orthorhombic IrY₃O₇ [Cmcm, orthorhombic] by r2SCAN meta-GGA => V/N 13 Å3/atom
Ag2InAlSe4 [I-4] by HSE06 hybrid DFT => V/N 26 Å3/atom
hexagonal Ta₇InO₁₉ [P6̄c2, hexagonal] by r2SCAN+rVV10 => V/N 12 Å3/atom
rhombohedral Ga₂BaAs₂O₇ [R32, rhombohedral] by r2SCAN meta-GGA => V/N 17 Å3/atom
Hg3SeS2 [C2] by vdW-DF-cx => V/N 24 Å3/atom
cubic BiSr₃O [Pm3̄m, cubic] by r2SCAN+rVV10 => V/N 27 Å3/atom
tetragonal AlCdAgTe₃ [I4̄2d, tetragonal] by r2SCAN+rVV10 => V/N 32 Å3/atom
monoclinic ScAs₅O₁₄ [P2₁/c, monoclinic], spin-restricted by r2SCAN meta-GGA => V/N 14 Å3/atom
orthorhombic HfGe [Cmcm, orthorhombic] by r2SCAN meta-GGA => V/N 18 Å3/atom
pyrochlore Nb₂Hg₂O₇ by r2SCANh => V/N 13 Å3/atom
B33 NiZr by r2SCAN meta-GGA => V/N 17 Å3/atom; vs measured: volume = 16.65 Å³/atom (diffraction)
monoclinic cadmium pyrovanadate [C2/m, monoclinic] by r2SCANh => V/N 14 Å3/atom; vs measured: Cd2V2O7 (P-1): volume = 12.79 Å³/atom (296 K, diffraction)
Ag2HgGeTeSe3 [P1] by r2SCAN+rVV10 => V/N 27 Å3/atom
rhombohedral Ti₂ON [R3̄m, rhombohedral] by r2SCAN meta-GGA => V/N 10 Å3/atom
orthorhombic magnesium metaborate [Pbcn, orthorhombic] by r2SCAN meta-GGA => V/N 10 Å3/atom
tetragonal ordered AgIn₀.₅Ga₀.₅Te₂ [I4̄, tetragonal] by HSE06 hybrid DFT => V/N 33 Å3/atom
orthorhombic silver selenide [Pnma, orthorhombic] by HSE06 hybrid DFT => V/N 21 Å3/atom; vs measured: Ag2Se (P212121): volume = 19.86 Å³/atom (290 K, diffraction)
trigonal Ta₂Mn₄O₉ [P3̄c1, trigonal] by r2SCAN+U => V/N 12 Å3/atom
Sr3CaO4 [Pm-3m] by r2SCANh => V/N 16 Å3/atom
monoclinic Ni₃Ca₂O₈ [C2/m, monoclinic] by r2SCAN+rVV10 => V/N 11 Å3/atom
monoclinic lutetium pyrogermanate [C2/m, monoclinic] by r2SCAN meta-GGA => V/N 14 Å3/atom; vs measured: Lu2Ge2O7 (P41212): volume = 12.43 Å³/atom (diffraction)
tetragonal lithium tellurate [P4₁22, tetragonal] by r2SCANh => V/N 11 Å3/atom; vs measured: volume = 10.82 Å³/atom (diffraction)
orthorhombic Sn₅Rh₃Y₂ [Cmc2₁, orthorhombic] by r2SCAN meta-GGA => V/N 21 Å3/atom; vs measured: volume = 20.57 Å³/atom (diffraction)
hexagonal rhodium monoboride [P6̄m2, hexagonal] by r2SCAN meta-GGA => V/N 10 Å3/atom